{"compound": "CdAs2", "space_group": "P41212", "system": "(001) surface, 5.1 Å film", "method": "DFT-LDA", "calculated smallest direct gap [eV]": 1.408}
{"compound": "RbCdCO₃F", "space_group": "P6̄c2, No. 188", "expt.": "band gap = 5.05 eV (powder, 295 K, UV-vis diffuse reflectance)", "method": "optB88-vdW", "calculated largest Eg near the Fermi energy [eV]": 3.192, "calculated gap between the highest occupied and lowest unoccupied levels [eV]": 3.192}